Relaxed structures from a DFT study of interstitial B in NbO2 (I41/a)

They can include metastable forms and reference structures, such as a clean host or a free molecule. Learned potentials proposed many of the starting structures, and made any amorphous part.

A periodic cell (BNb32O64, charge +1), relaxed in HSE06 with forces of up to 0.14 eV/Å left:
97
Lattice="-6.8629 -6.8629 -2.9952 -6.8629 6.8629 -2.9952 0 0 -11.981" pbc="T T T"
O -12.012 0.171 -16.465
O -7.055 -5.14 -15.039
O -10.598 -1.701 -15.002
O -10.119 1.735 -14.92
O -7.061 1.734 -14.928
O -6.687 5.092 -14.891
Nb -8.703 -1.703 -14.81
Nb -5.15 -1.586 -13.673
Nb -8.59 1.862 -13.63
Nb -5.122 5.007 -13.639
O -8.535 -3.249 -13.49
O -12.006 0.313 -13.504
O -8.586 3.768 -13.45
O -5.126 -3.612 -13.432
O -8.522 -0.193 -13.434
O -5.173 0.329 -13.45
O -5.132 3.079 -13.429
Nb -11.937 -1.599 -13.296
Nb -5.3 -5.19 -12.166
Nb -8.423 -1.761 -12.198
Nb -1.801 -1.724 -12.176
O -7.2 -5.113 -11.966
O -6.481 -1.787 -11.961
O -9.983 1.677 -11.95
O -7.236 1.761 -11.953
O -6.462 5.174 -11.982
O -10.398 -1.654 -11.853
O -3.745 -1.669 -11.93
O -3.271 1.62 -11.939
Nb -5.335 1.75 -11.854
Nb -11.9 1.631 -11.777
Nb -8.361 5.198 -11.83
Nb -1.706 1.557 -10.654
O -5.169 3.274 -10.553
O -1.651 -0.345 -10.506
O -8.47 3.705 -10.487
O -5.168 -3.856 -10.423
O -8.526 -3.052 -10.43
Nb -5.007 -2.035 -10.397
O -8.138 -0.287 -10.371
O -5.639 0.134 -10.404
O -12.078 0.157 -10.372
Nb -8.59 -5.002 -10.305
Nb -8.665 1.803 -10.284
B -6.838 -0.404 -9.938
O -6.664 -1.472 -9.054
Nb -5.026 1.77 -9.08
O -7.063 -5.178 -9.025
O -10.681 -1.71 -8.978
O -3.553 -1.688 -9.039
O -3.097 1.732 -9.039
O -7.059 1.765 -8.998
O -6.643 5.164 -9.003
O -10.178 1.709 -8.934
Nb -8.855 -1.785 -8.739
Nb -5.055 -1.601 -7.66
Nb -8.612 1.867 -7.667
Nb -5.159 5.04 -7.673
O -1.674 -0.141 -7.555
O -5.232 -3.627 -7.53
O -8.546 -0.225 -7.495
O -12.057 0.319 -7.486
O -5.149 0.352 -7.54
O -5.158 3.093 -7.494
O -8.584 3.818 -7.524
O -8.507 -3.254 -7.435
Nb -12.057 -1.571 -7.299
Nb -1.83 -1.644 -6.15
Nb -5.335 -5.139 -6.142
Nb -8.417 -1.705 -6.127
O -3.764 -1.719 -6.051
O -7.256 -5.152 -5.96
O -10.493 -1.746 -5.999
O -6.489 -1.706 -6.048
O -9.986 1.706 -6.008
O -7.22 1.72 -6.012
O -3.265 1.735 -6.019
O -6.536 5.117 -6.007
Nb -11.882 1.724 -5.819
Nb -5.319 1.716 -5.825
Nb -8.436 5.134 -5.839
Nb -1.732 1.573 -4.668
O -5.164 -3.758 -4.511
O -8.601 -3.083 -4.492
O -8.586 -0.329 -4.514
O -1.693 -0.337 -4.486
O -5.162 0.188 -4.543
O -5.177 3.244 -4.532
O -8.602 3.598 -4.549
Nb -8.61 -5.008 -4.317
Nb -5.142 -1.853 -4.342
Nb -8.598 1.587 -4.311
Nb -5.026 1.709 -3.176
O -6.668 -1.707 -3.06
O -3.629 -1.703 -3.045
O -3.125 1.719 -2.996
O -1.726 -0.2 -1.53

A periodic cell (BNb32O64, charge +1), relaxed in HSE06 with forces of up to 0.13 eV/Å left:
97
Lattice="-6.8629 -6.8629 -2.9952 -6.8629 6.8629 -2.9952 0 0 -11.981" pbc="T T T"
O -12.015 0.179 -16.467
O -7.061 -5.131 -15.036
O -10.596 -1.698 -15.006
O -10.122 1.728 -14.923
O -7.06 1.729 -14.93
O -6.684 5.094 -14.887
Nb -8.699 -1.705 -14.82
Nb -5.149 -1.584 -13.679
Nb -8.594 1.864 -13.631
Nb -5.119 5.007 -13.639
O -8.558 -3.253 -13.491
O -12 0.308 -13.517
O -8.575 3.762 -13.455
O -5.125 -3.608 -13.432
O -8.528 -0.198 -13.442
O -5.174 0.326 -13.448
O -5.128 3.079 -13.432
Nb -11.94 -1.593 -13.306
Nb -5.309 -5.18 -12.165
Nb -8.418 -1.764 -12.2
Nb -1.803 -1.728 -12.172
O -7.206 -5.118 -11.968
O -6.493 -1.786 -11.967
O -9.986 1.673 -11.967
O -7.228 1.778 -11.955
O -6.46 5.17 -11.985
O -3.735 -1.671 -11.939
O -10.402 -1.649 -11.865
O -3.274 1.616 -11.944
Nb -5.339 1.753 -11.858
Nb -11.891 1.614 -11.779
Nb -8.368 5.196 -11.824
Nb -1.708 1.553 -10.658
O -5.146 3.277 -10.56
O -1.653 -0.34 -10.502
O -8.491 3.718 -10.475
O -5.173 -3.871 -10.422
O -8.54 -3.066 -10.44
Nb -5.008 -2.038 -10.384
O -8.144 -0.288 -10.389
O -12.055 0.146 -10.356
O -5.645 0.141 -10.41
Nb -8.588 -5.005 -10.295
Nb -8.674 1.796 -10.268
B -6.846 -0.403 -9.954
O -3.523 -1.73 -9.055
O -6.682 -1.461 -9.063
Nb -5.028 1.781 -9.073
O -7.062 -5.18 -9.015
O -10.67 -1.702 -8.975
O -3.109 1.717 -9.036
O -7.052 1.764 -8.976
O -6.638 5.18 -8.998
O -10.185 1.71 -8.923
Nb -8.845 -1.794 -8.738
Nb -5.037 -1.602 -7.699
Nb -8.613 1.873 -7.66
Nb -5.152 5.04 -7.677
O -1.688 -0.133 -7.566
O -5.208 -3.67 -7.527
O -8.568 -0.23 -7.496
O -12.058 0.317 -7.473
O -5.141 0.422 -7.527
O -5.138 3.107 -7.482
O -8.59 3.816 -7.522
O -8.518 -3.261 -7.43
Nb -12.055 -1.576 -7.298
Nb -5.335 -5.144 -6.142
Nb -8.404 -1.709 -6.126
O -6.495 -1.699 -6.055
Nb -1.836 -1.633 -6.146
O -7.253 -5.154 -5.953
O -10.495 -1.74 -6
O -3.731 -1.692 -6.017
O -9.989 1.71 -6.001
O -7.228 1.728 -5.998
O -3.253 1.751 -6
O -6.534 5.118 -6.01
Nb -11.887 1.725 -5.821
Nb -5.326 1.711 -5.839
Nb -8.43 5.132 -5.836
Nb -1.73 1.564 -4.661
O -5.164 -3.755 -4.509
O -8.605 -3.09 -4.496
O -8.588 -0.329 -4.516
O -1.702 -0.334 -4.464
O -5.159 0.188 -4.548
O -5.168 3.242 -4.537
O -8.613 3.598 -4.543
Nb -5.137 -1.852 -4.354
Nb -8.615 -5.012 -4.321
Nb -8.601 1.584 -4.308
Nb -5.03 1.711 -3.182
O -6.669 -1.714 -3.069
O -3.628 -1.709 -3.047
O -3.126 1.713 -2.992
O -1.725 -0.203 -1.529

A periodic cell (BNb32O64, charge +2, net moment 1 μB), relaxed in HSE06 with forces of up to 0.12 eV/Å left:
97
Lattice="-6.8629 -6.8629 -2.9952 -6.8629 6.8629 -2.9952 0 0 -11.981" pbc="T T T"
O -12.015 0.172 -16.477
O -7.059 -5.133 -15.042
O -10.596 -1.693 -15.003
O -10.121 1.721 -14.924
O -7.062 1.729 -14.929
O -6.687 5.091 -14.883
Nb -8.698 -1.707 -14.808
Nb -5.147 -1.586 -13.662
Nb -8.597 1.856 -13.635
Nb -5.115 5.009 -13.64
O -8.554 -3.257 -13.477
O -12.002 0.309 -13.508
O -5.172 0.333 -13.45
O -5.119 -3.612 -13.434
O -8.524 -0.196 -13.424
O -5.132 3.077 -13.439
O -8.592 3.762 -13.444
Nb -11.936 -1.588 -13.302
Nb -5.307 -5.189 -12.18
Nb -8.413 -1.766 -12.195
Nb -1.793 -1.73 -12.172
O -7.2 -5.123 -11.964
O -6.477 -1.791 -11.952
O -9.999 1.681 -11.968
O -6.464 5.177 -11.985
O -3.749 -1.663 -11.916
O -10.4 -1.645 -11.862
O -3.272 1.622 -11.936
O -7.231 1.777 -11.94
Nb -5.347 1.753 -11.879
Nb -11.898 1.629 -11.781
Nb -8.356 5.191 -11.832
Nb -1.707 1.551 -10.666
O -5.148 3.282 -10.577
O -1.656 -0.344 -10.495
O -8.521 3.718 -10.477
O -5.159 -3.858 -10.44
O -8.545 -3.067 -10.444
Nb -4.997 -2.048 -10.39
O -8.13 -0.298 -10.374
O -5.629 0.14 -10.409
O -12.049 0.159 -10.365
Nb -8.59 -5.01 -10.302
Nb -8.679 1.79 -10.269
B -6.83 -0.394 -9.936
Nb -5.029 1.802 -9.104
O -7.062 -5.171 -9.031
O -10.67 -1.701 -8.968
O -3.559 -1.68 -9.038
O -6.647 -1.461 -9.049
O -7.05 1.738 -8.968
O -3.127 1.719 -9.044
O -6.643 5.175 -8.996
O -10.186 1.715 -8.918
Nb -8.848 -1.792 -8.742
Nb -8.613 1.874 -7.657
Nb -5.152 5.042 -7.669
Nb -5.048 -1.581 -7.63
O -1.713 -0.138 -7.582
O -5.121 0.346 -7.557
O -5.222 -3.618 -7.549
O -8.556 -0.235 -7.495
O -12.062 0.322 -7.49
O -5.135 3.108 -7.487
O -8.592 3.814 -7.528
O -8.508 -3.261 -7.43
Nb -12.06 -1.565 -7.302
Nb -1.814 -1.633 -6.151
Nb -5.334 -5.129 -6.146
Nb -8.417 -1.71 -6.125
O -6.485 -1.707 -6.05
O -7.249 -5.158 -5.956
O -10.496 -1.746 -6.007
O -3.755 -1.718 -6.04
O -9.985 1.701 -6.007
O -7.217 1.718 -6.012
O -3.259 1.735 -6.013
O -6.535 5.119 -6.013
Nb -11.884 1.725 -5.829
Nb -5.321 1.719 -5.827
Nb -8.433 5.13 -5.829
Nb -1.731 1.565 -4.664
O -5.153 0.188 -4.551
O -5.164 -3.752 -4.514
O -8.605 -3.085 -4.49
O -8.585 -0.336 -4.515
O -1.702 -0.336 -4.469
O -5.173 3.244 -4.536
O -8.615 3.594 -4.541
Nb -8.616 -5.009 -4.323
Nb -5.14 -1.849 -4.33
Nb -8.599 1.579 -4.311
Nb -5.03 1.709 -3.185
O -6.667 -1.71 -3.052
O -3.629 -1.707 -3.037
O -3.125 1.715 -2.999
O -1.732 -0.205 -1.524

A periodic cell (BNb32O64, charge +4, net moment 1 μB), relaxed in HSE06 with forces of up to 0.13 eV/Å left:
97
Lattice="-6.8629 -6.8629 -2.9952 -6.8629 6.8629 -2.9952 0 0 -11.981" pbc="T T T"
O -11.974 0.16 -16.473
Nb -8.528 5.11 -15.246
O -7.005 -5.082 -14.995
Nb -8.731 -2.072 -14.994
O -10.586 -1.806 -14.953
O -7.086 1.792 -14.973
O -10.106 1.646 -14.945
O -6.703 5.16 -14.826
Nb -8.539 -4.934 -13.67
Nb -5.155 -1.559 -13.696
Nb -5.1 4.996 -13.653
O -8.573 -0.385 -13.563
Nb -8.628 1.87 -13.644
O -12.034 0.288 -13.507
O -5.22 0.391 -13.521
O -8.65 3.745 -13.534
O -5.057 -3.58 -13.397
O -8.465 -3.001 -13.266
Nb -12.028 -1.597 -13.31
O -5.064 3.016 -13.253
Nb -5.299 -5.185 -12.164
O -6.579 5.168 -12.064
O -7.2 -5.129 -12.005
O -10.491 -1.717 -11.992
Nb -8.401 -1.415 -12.02
O -9.982 1.636 -11.997
O -7.311 1.553 -11.956
O -6.485 -1.588 -11.913
O -3.688 -1.327 -11.939
O -3.312 1.27 -11.924
Nb -11.902 1.639 -11.76
Nb -5.447 1.697 -11.788
Nb -8.46 5.187 -11.846
B -3.426 -0.053 -11.217
O -8.529 -3.011 -10.619
O -2.116 -0.214 -10.573
O -8.595 3.634 -10.552
O -5.093 -3.836 -10.492
O -4.712 0.152 -10.467
O -5.211 3.22 -10.535
O -8.642 -0.371 -10.417
O -12.002 0.125 -10.38
Nb -8.578 -4.996 -10.316
Nb -5.18 -2.003 -10.279
Nb -8.663 1.696 -10.264
O -7.019 -5.123 -9.062
Nb -4.99 1.749 -9.086
Nb -8.768 -1.958 -8.974
O -10.631 -1.812 -8.955
O -3.636 -1.776 -9.015
O -6.655 -1.711 -8.994
O -7.089 1.623 -9.011
O -3.092 1.877 -9.037
O -10.111 1.655 -8.87
O -6.699 5.122 -8.94
Nb -5.127 -1.667 -7.651
Nb -5.158 4.998 -7.678
O -8.574 -0.41 -7.579
O -1.745 -0.136 -7.552
Nb -8.569 1.904 -7.621
O -5.124 0.354 -7.522
O -5.189 3.047 -7.476
O -8.586 3.773 -7.543
O -5.127 -3.654 -7.416
O -8.501 -3.065 -7.372
O -12.047 0.252 -7.436
Nb -12.024 -1.697 -7.292
Nb -1.845 -1.652 -6.195
Nb -5.309 -5.208 -6.1
Nb -8.408 -1.504 -6.054
O -10.441 -1.703 -5.99
O -3.759 -1.671 -5.973
O -6.472 -1.63 -5.981
O -9.915 1.643 -6.013
O -7.233 1.586 -6.011
O -3.251 1.72 -6.012
O -6.535 5.127 -6.039
O -7.197 -5.129 -5.943
Nb -5.279 1.612 -5.87
Nb -8.413 5.196 -5.899
Nb -11.849 1.699 -5.823
O -8.524 -3.063 -4.7
Nb -1.692 1.684 -4.659
O -5.229 3.157 -4.699
O -1.692 -0.24 -4.552
O -8.634 3.605 -4.597
O -5.112 -3.759 -4.474
O -8.572 -0.416 -4.442
O -5.152 0.345 -4.426
Nb -8.572 -5.021 -4.281
Nb -5.135 -1.87 -4.347
Nb -8.597 1.618 -4.314
O -6.669 -1.76 -3.012
O -3.623 -1.656 -3.05
O -3.116 1.826 -3.03
Nb -5.001 1.908 -3.003
O -1.681 -0.182 -1.538

A periodic cell (BNb32O64, charge +7), relaxed in DD-RSH-CAM with forces of up to 0.15 eV/Å left:
97
Lattice="-6.8629 -6.8629 -2.9952 -6.8629 6.8629 -2.9952 0 0 -11.981" pbc="T T T"
O -12.084 0.087 -16.401
O -10.115 1.717 -14.958
O -10.599 -1.732 -14.924
O -7.052 1.748 -14.936
Nb -8.714 -1.623 -14.815
Nb -8.542 -5.085 -13.656
Nb -5.119 -1.781 -13.666
Nb -8.605 1.864 -13.677
Nb -5.12 4.949 -13.66
O -5.202 0.288 -13.481
O -5.185 -3.693 -13.438
O -8.489 -3.175 -13.435
O -11.988 0.416 -13.433
O -5.073 3.01 -13.445
O -8.621 3.815 -13.438
Nb -11.941 -1.434 -13.259
O -8.522 -0.092 -13.338
Nb -5.301 -5.221 -12.174
Nb -1.859 -1.733 -12.18
Nb -8.399 -1.662 -12.116
Nb -5.144 1.505 -12.074
O -7.222 -5.215 -11.97
O -6.517 -1.687 -11.962
O -3.761 -1.681 -11.956
O -10.494 -1.778 -11.935
O -3.236 1.783 -11.934
O -10.021 1.869 -11.93
O -7.097 2.159 -11.896
O -6.564 4.712 -11.877
B -6.83 3.433 -11.15
O -5.195 -3.793 -10.664
Nb -11.977 -1.578 -10.603
O -8.598 -3.104 -10.51
O -8.614 -0.324 -10.485
O -1.633 -0.291 -10.519
O -11.975 0.425 -10.451
O -5.176 0.431 -10.526
O -5.536 3.141 -10.475
O -8.141 3.701 -10.481
Nb -8.583 -4.942 -10.381
Nb -5.162 -1.868 -10.298
Nb -8.647 1.53 -10.269
O -6.744 -1.737 -9.069
Nb -1.712 -1.525 -9.118
O -3.124 1.719 -9.088
O -7.086 -5.141 -9.012
Nb -5.025 -4.766 -8.979
O -10.628 -1.699 -8.986
O -3.567 -1.686 -8.954
O -7.124 1.67 -8.981
O -10.113 1.805 -8.992
O -6.567 5.181 -8.954
Nb -8.703 -1.733 -8.781
Nb -5.051 1.727 -8.84
Nb -5.176 -1.846 -7.712
O -5.177 0.329 -7.593
Nb -8.604 1.75 -7.63
O -5.144 3.102 -7.566
O -1.632 -0.486 -7.514
O -12.023 0.273 -7.487
O -8.551 3.788 -7.542
O -8.618 -3.254 -7.375
O -8.624 -0.205 -7.433
O -5.245 -3.79 -7.288
O -3.686 -1.809 -6.129
Nb -8.409 -1.705 -6.104
O -3.24 1.625 -6.117
O -7.233 -5.173 -6.013
O -10.5 -1.74 -5.97
O -6.524 -1.734 -6.002
O -9.998 1.691 -5.994
O -7.197 1.688 -6.022
O -6.513 5.204 -6.027
Nb -5.356 -5.267 -5.889
Nb -1.824 -1.706 -5.9
Nb -5.304 1.658 -5.856
Nb -11.883 1.63 -5.825
Nb -8.417 5.162 -5.811
Nb -1.762 1.712 -4.724
O -1.725 -0.355 -4.577
O -5.13 0.158 -4.562
O -5.143 3.186 -4.601
O -8.577 3.626 -4.577
O -5.151 -3.828 -4.522
O -8.587 -3.065 -4.46
O -8.576 -0.317 -4.491
Nb -8.59 -4.97 -4.375
Nb -5.14 -1.857 -4.344
Nb -8.58 1.604 -4.325
Nb -5.15 5.12 -4.307
Nb -5.016 1.69 -3.202
O -7.06 -5.145 -3.089
O -3.62 -1.711 -3.057
O -6.632 -1.704 -3.034
O -3.131 1.672 -2.984
O -6.664 5.077 -2.944
O -1.726 -0.204 -1.513

A periodic cell (BNb32O64, charge +5), relaxed in DD-RSH-CAM with forces of up to 0.12 eV/Å left:
97
Lattice="-6.8629 -6.8629 -2.9952 -6.8629 6.8629 -2.9952 0 0 -11.981" pbc="T T T"
O -11.967 0.163 -16.47
Nb -8.52 5.12 -15.234
O -7.014 -5.084 -14.99
Nb -8.729 -2.04 -14.983
O -10.571 -1.801 -14.956
O -7.091 1.778 -14.97
O -10.098 1.632 -14.937
O -6.696 5.16 -14.817
Nb -8.54 -4.944 -13.661
Nb -5.154 -1.566 -13.698
Nb -8.627 1.887 -13.637
Nb -5.101 5.002 -13.649
O -8.564 -0.388 -13.54
O -12.046 0.285 -13.5
O -5.217 0.383 -13.528
O -8.651 3.753 -13.533
O -5.062 -3.583 -13.391
Nb -12.034 -1.599 -13.308
O -5.057 3.014 -13.272
O -8.492 -3.025 -13.248
Nb -5.29 -5.184 -12.166
O -6.587 5.161 -12.065
O -7.203 -5.144 -12.013
O -10.502 -1.724 -11.979
Nb -8.409 -1.453 -12.044
O -9.987 1.647 -11.994
O -7.301 1.575 -11.959
O -6.508 -1.613 -11.916
O -3.678 -1.314 -11.944
O -3.294 1.268 -11.927
Nb -8.467 5.172 -11.859
Nb -11.901 1.652 -11.768
Nb -5.439 1.701 -11.805
B -3.424 -0.049 -11.223
O -2.12 -0.214 -10.577
O -8.598 3.623 -10.573
O -5.104 -3.83 -10.503
O -8.543 -3.024 -10.453
O -4.703 0.162 -10.484
O -5.191 3.214 -10.542
O -8.63 -0.379 -10.44
O -12.027 0.139 -10.397
Nb -8.573 -5.059 -10.331
Nb -5.18 -2 -10.284
Nb -8.652 1.705 -10.269
O -7.044 -5.083 -9.061
Nb -4.99 1.747 -9.089
O -10.657 -1.752 -8.968
Nb -8.797 -1.835 -8.95
O -3.645 -1.763 -9.026
O -6.628 -1.65 -8.998
O -7.099 1.609 -8.994
O -3.088 1.857 -9.023
O -10.098 1.624 -8.871
O -6.704 5.114 -8.935
Nb -5.125 -1.671 -7.656
Nb -5.171 5.005 -7.675
O -1.742 -0.156 -7.56
Nb -8.574 1.915 -7.618
O -8.529 -3.029 -7.523
O -8.566 -0.435 -7.54
O -5.097 0.367 -7.498
O -5.182 3.05 -7.486
O -8.593 3.77 -7.537
O -5.128 -3.652 -7.411
O -12.055 0.259 -7.434
Nb -12.03 -1.69 -7.299
Nb -1.846 -1.684 -6.204
Nb -5.299 -5.204 -6.106
O -10.453 -1.717 -6.006
O -6.491 -1.656 -5.989
O -3.743 -1.678 -5.967
Nb -8.409 -1.539 -5.985
O -7.224 1.624 -6.003
O -9.918 1.654 -6.006
O -3.192 1.789 -5.994
O -6.549 5.122 -6.043
O -7.202 -5.125 -5.944
Nb -5.293 1.629 -5.886
Nb -8.422 5.176 -5.875
Nb -11.851 1.696 -5.825
O -8.536 -3.083 -4.715
O -5.209 3.156 -4.697
O -1.691 -0.269 -4.557
Nb -1.682 1.593 -4.631
O -8.636 3.609 -4.583
O -5.109 -3.76 -4.483
O -8.565 -0.408 -4.455
O -5.142 0.351 -4.457
Nb -5.129 -1.877 -4.351
Nb -8.566 -5.036 -4.287
Nb -8.599 1.65 -4.308
O -3.627 -1.656 -3.058
O -6.664 -1.76 -3.018
O -3.106 1.809 -3.035
Nb -4.996 1.889 -3.013
O -1.671 -0.184 -1.539

A periodic cell (BNb32O64, charge +3), relaxed in DD-RSH-CAM with forces of up to 0.13 eV/Å left:
97
Lattice="-6.8629 -6.8629 -2.9952 -6.8629 6.8629 -2.9952 0 0 -11.981" pbc="T T T"
O -11.963 0.181 -16.432
Nb -8.52 5.075 -15.234
O -6.994 -5.1 -14.993
Nb -8.727 -2.085 -15.005
O -10.58 -1.785 -14.951
O -10.092 1.661 -14.942
O -7.074 1.72 -14.936
O -6.653 5.178 -14.855
Nb -8.533 -4.955 -13.675
Nb -5.165 -1.572 -13.69
Nb -8.611 1.83 -13.653
Nb -5.103 5.038 -13.623
O -8.566 -0.412 -13.479
O -12.032 0.298 -13.51
O -5.228 0.343 -13.493
O -8.614 3.715 -13.545
O -5.072 -3.583 -13.37
O -5.097 3.08 -13.37
O -8.486 -3.024 -13.272
Nb -12.029 -1.594 -13.296
Nb -5.285 -5.169 -12.142
O -6.589 5.194 -12.067
O -7.192 -5.128 -12.003
O -10.502 -1.718 -11.976
Nb -8.418 -1.488 -11.967
O -9.985 1.66 -12.004
O -6.504 -1.625 -11.895
O -3.676 -1.33 -11.933
O -3.304 1.252 -11.934
O -7.266 1.598 -11.946
Nb -5.413 1.751 -11.869
Nb -11.894 1.661 -11.78
Nb -8.477 5.185 -11.849
B -3.435 -0.054 -11.224
O -2.135 -0.216 -10.567
O -5.184 3.253 -10.584
O -8.589 3.646 -10.575
O -5.109 -3.807 -10.49
O -8.557 -3.046 -10.509
O -8.63 -0.307 -10.456
O -4.726 0.165 -10.497
O -12.016 0.165 -10.397
Nb -8.577 -4.979 -10.323
Nb -5.193 -1.972 -10.268
Nb -8.651 1.714 -10.27
O -7.053 -5.138 -9.054
Nb -4.991 1.776 -9.1
O -3.102 1.869 -9.059
O -3.649 -1.779 -9.008
O -10.649 -1.734 -8.97
O -6.675 -1.671 -9.02
O -7.075 1.688 -9.037
O -10.113 1.716 -8.896
O -6.699 5.13 -8.941
Nb -8.752 -1.73 -8.817
Nb -5.163 5.02 -7.667
Nb -5.145 -1.589 -7.632
O -1.755 -0.15 -7.564
O -5.129 0.356 -7.566
Nb -8.566 1.88 -7.624
O -5.163 -3.637 -7.473
O -8.541 -3.237 -7.466
O -8.575 -0.187 -7.516
O -12.018 0.314 -7.457
O -5.157 3.082 -7.482
O -8.581 3.788 -7.525
Nb -11.995 -1.579 -7.332
Nb -8.41 -1.699 -6.22
Nb -1.854 -1.675 -6.186
Nb -5.307 -5.149 -6.137
O -10.474 -1.727 -5.972
O -6.496 -1.695 -5.998
O -3.758 -1.707 -5.992
O -9.928 1.694 -5.992
O -7.202 1.679 -5.987
O -3.231 1.737 -6.027
O -6.516 5.128 -6.007
O -7.197 -5.151 -5.945
Nb -8.415 5.133 -5.87
Nb -11.841 1.737 -5.813
Nb -5.279 1.719 -5.812
O -8.548 -3.091 -4.68
Nb -1.709 1.587 -4.654
O -5.121 -3.768 -4.49
O -1.708 -0.318 -4.522
O -5.151 0.199 -4.519
O -5.204 3.241 -4.522
O -8.619 3.588 -4.539
O -8.583 -0.426 -4.447
Nb -8.563 -5.056 -4.288
Nb -5.144 -1.863 -4.334
Nb -8.572 1.471 -4.326
Nb -5.001 1.701 -3.16
O -6.678 -1.788 -2.998
O -3.631 -1.698 -3.021
O -3.111 1.717 -2.974
O -1.666 -0.229 -1.521

A periodic cell (BNb32O64, charge +2, net moment 1 μB), relaxed in DD-RSH-CAM with forces of up to 0.20 eV/Å left:
97
Lattice="-6.8629 -6.8629 -2.9952 -6.8629 6.8629 -2.9952 0 0 -11.981" pbc="T T T"
O -11.961 0.197 -16.418
Nb -8.514 5.078 -15.24
O -6.991 -5.089 -14.993
Nb -8.729 -2.082 -15.007
O -10.583 -1.787 -14.95
O -10.083 1.658 -14.955
O -7.065 1.705 -14.935
O -6.648 5.19 -14.858
Nb -8.532 -4.952 -13.679
Nb -5.165 -1.569 -13.694
Nb -8.605 1.823 -13.655
O -8.594 3.704 -13.563
Nb -5.109 5.046 -13.621
O -8.566 -0.418 -13.491
O -12.031 0.304 -13.514
O -5.229 0.339 -13.489
O -5.07 -3.57 -13.354
O -5.097 3.087 -13.376
O -8.488 -3.022 -13.28
Nb -12.042 -1.6 -13.306
Nb -5.288 -5.148 -12.115
O -6.577 5.188 -12.069
O -7.194 -5.123 -12.012
O -10.507 -1.71 -11.988
Nb -8.419 -1.491 -11.966
O -9.969 1.645 -12.001
O -6.517 -1.626 -11.898
O -3.66 -1.322 -11.95
O -3.297 1.259 -11.947
O -7.261 1.591 -11.948
Nb -5.409 1.751 -11.868
Nb -11.882 1.649 -11.793
Nb -8.495 5.184 -11.843
B -3.421 -0.052 -11.24
O -2.121 -0.208 -10.585
O -5.176 3.248 -10.569
O -8.566 3.64 -10.567
O -5.095 -3.828 -10.458
O -8.575 -3.05 -10.527
O -8.637 -0.305 -10.455
O -4.702 0.173 -10.502
O -12.019 0.158 -10.39
Nb -8.579 -4.98 -10.325
Nb -8.648 1.712 -10.27
Nb -5.202 -1.936 -10.24
Nb -4.985 1.756 -9.087
O -3.09 1.869 -9.065
O -7.06 -5.147 -9.042
O -3.6 -1.808 -9.025
O -10.657 -1.75 -8.971
O -6.729 -1.703 -9.029
O -7.082 1.687 -9.03
O -10.114 1.717 -8.9
O -6.698 5.143 -8.934
Nb -8.728 -1.729 -8.819
Nb -5.138 -1.615 -7.674
Nb -5.154 5.022 -7.672
O -1.747 -0.145 -7.564
O -5.138 0.397 -7.564
Nb -8.568 1.876 -7.626
O -5.162 -3.672 -7.49
O -8.569 -3.241 -7.452
O -8.601 -0.182 -7.509
O -5.159 3.081 -7.491
O -8.584 3.786 -7.522
O -12.019 0.319 -7.438
Nb -11.983 -1.575 -7.344
Nb -8.401 -1.699 -6.221
Nb -1.855 -1.676 -6.188
Nb -5.307 -5.155 -6.141
O -7.198 -5.146 -5.953
O -10.476 -1.716 -5.971
O -6.502 -1.687 -6.006
O -3.747 -1.694 -5.996
O -9.931 1.703 -5.981
O -7.207 1.682 -5.989
O -3.235 1.743 -6.031
O -6.512 5.124 -6.011
Nb -8.412 5.136 -5.877
Nb -11.842 1.745 -5.797
Nb -5.281 1.714 -5.825
O -8.549 -3.088 -4.684
Nb -1.715 1.595 -4.661
O -5.118 -3.765 -4.494
O -1.716 -0.314 -4.512
O -5.154 0.193 -4.533
O -5.214 3.236 -4.508
O -8.607 3.589 -4.542
O -8.58 -0.425 -4.443
Nb -8.561 -5.052 -4.295
Nb -5.141 -1.861 -4.345
Nb -8.567 1.472 -4.326
Nb -5 1.697 -3.172
O -6.677 -1.793 -3.005
O -3.629 -1.7 -3.022
O -3.116 1.709 -2.961
O -1.65 -0.225 -1.526
